Formula, Symmetry, System, Theory, Remark, Result, experiment
ordered Cd0.4Hg0.6S0.4Se0.6, No. 8, "-3.6% equibiaxial strain in (100), other strain components zero", DFT-r2SCAN, -, mean distance to the nearest neighbour 2.529 Å; shortest distance from S to its first shell of neighbours 2.474 Å; longest distance from S to its first shell of neighbours 2.549 Å, -
CaLaNi2Pb2, No. 164, -, DFT-HSE06, -, calculated band gap 0.00 eV, -
paraelectric barium monoaluminate, -, ε_biax = +2.4% in the (0001) plane, mBJ, -, mean electron effective mass 0.51 electron masses, -
IrTeBr, No. 156, -, rev-vdW-DF2, -, volume 25.5 Å³ per atom, -
Ca3SiO, Imma, "+1% uniaxial strain along [010], other dimensions held", DFT-r2SCAN, -, "energy relative to the unstrained cell 0.741 meV/atom; uniaxial stress, positive in tension 1.292 GPa", -
MgTi2O4, No. 63, ε_biax = -1.5% in the (001) plane, DFT-PBEsol, -, calculated band gap 0.00 eV, -
FrCsNaSb, No. 164, -, TASK, doubtful, hole mass (harmonic mean over directions) 3.020 m_e, -
KBa2O6I, No. 148, -0.8% [11-20] uniaxial strain, vdW-DF-cx, "doubtful: the cells may differ in a second way, such as a distortion that only some of them made, so their differences needn't come from the stated change", hole mass (harmonic mean over directions) 2.286 m_e, -
Rb2SrCdSb2, P-4m2, -, DFT-HSE06, -, density 4.318 g/cm³; mean distance to the nearest neighbour 3.386 Å; lattice constant a 5.200 Å; lattice constant c 8.738 Å; mean distance from the Sb site to its 4 nearest neighbours 3.167 Å, -
Cs2NaYbF6, No. 225, -, SevenNet-0 (machine-learned potential), -, lowest optical phonon at the zone centre (negative if imaginary) 18.44 cm⁻¹, -
CaLa2CoO6, R-3, -, GAM, -, formation energy -2.14 eV per atom, -
CaZnCdTeO6, No. 146, -, DFT (LDA), -, volume 11.9 Å³ per atom, -
Al7AsSb6, I-4m2, -, DFT-HSE06, -, volume 28.4 Å³ per atom, -
Mg5Y, No. 123, -, optPBE-vdW, -, formation energy -0.04 eV per atom, -
Sc3Pt2Ga, Immm, -1% biaxial strain in the (010) plane, DFT-PBEsol, -, volume 18.1 Å³ per atom, -
sodium octafluorotantalate, No. 15, -, DFT-HSE06, -, calculated band gap 7.12 eV, -
BeCu2GeS4, No. 40, -, DFT (LDA), -, hole mass (harmonic mean over directions) 0.383 m_e; energy relative to the I-4 order 30.24 meV/atom, -
HfZrVTe6, No. 8, "spin-polarized, FM", vdW-DF-cx, -, density of states within about 0.4 eV of the Fermi level 0.536 states/eV per atom; spin polarisation near the Fermi level 55.00 %; largest spin moment on one atom 1.784 μB, -
HfNi2As2, No. 139, -, rSCAN, -, calculated band gap 0.00 eV, -
AgSbSe, No. 62, -, DFT-HSE06, -, formation energy -0.18 eV per atom, -
K2ScInO4, P-6m2, "+2% biaxial strain in the (0001) plane, other dimensions held", DFT-HSE06, -, mean distance to the nearest neighbour 2.346 Å; shortest distance from K to its first shell of neighbours 2.740 Å; longest distance from K to its first shell of neighbours 2.770 Å, -
Na2PbSiSe4, No. 121, in the unit cell of Na2BaSiSe4, HSE12s, -, calculated smallest direct gap 2.415 eV, -
MnCo7, No. 123, -, DFT-HSE06, -, density of states within about 0.4 eV of the Fermi level 0.299 states/eV per atom; spin polarisation near the Fermi level -26.98 %; largest spin moment on one atom 4.153 μB, -
layered hexagonal MgMoN2, -, -, AM05, -, calculated smallest direct gap 1.649 eV, -
Zr2WSi2, No. 127, ε_biax = +2.4% in the (001) plane, LAK, -, density of states within about 0.2 eV of the Fermi level 0.287 states/eV per atom, -
9R-barium germanate, No. 166, -, DFT-PBEsol, -, formation energy -2.30 eV per atom, -
hexaindium heptasulfide, No. 11, +1.6% [010] uniaxial strain, PET-MAD-S 1.6 (machine-learned potential), -, volume 23.5 Å³ per atom, unstrained In6S7 (P21/m): volume = 22.86 Å³/atom (diffraction)
Pt5Au3, No. 166, -, EAM (force field), -, bulk modulus 232 GPa, -
Hg2Cd4S3Se3, No. 156, ε_biax = -0.8% in the (0001) plane, DFT-HSE06, -, lattice constant a 4.231 Å; lattice constant c 21.03 Å; density 6.030 g/cm³; mean distance to the nearest neighbour 2.582 Å; shortest distance from S to its first shell of neighbours 2.547 Å; longest distance from S to its first shell of neighbours 2.581 Å, -
TiCu3, No. 221, in the unit cell of TiPd3, mBEEF, -, density of states within about 0.2 eV of the Fermi level 1.100 states/eV per atom; mean Fermi velocity 2.880 10⁵ m/s; spin polarisation near the Fermi level 47.87 %; largest spin moment on one atom 1.269 μB, -
NbSi2O6, P-31m, -0.75% uniaxial strain along [0001], SCAN+rVV10, -, "density of states within about 0.2 eV of the Fermi level 0.605 states/eV per atom; energy relative to the unstrained cell 0.249 meV/atom; uniaxial stress, positive in tension -2.553 GPa", -
FeAu3F7, No. 65, -, TPSS, -, density of states within about 0.4 eV of the Fermi level 0.402 states/eV per atom; spin polarisation near the Fermi level -23.13 %; largest spin moment on one atom 4.142 μB, -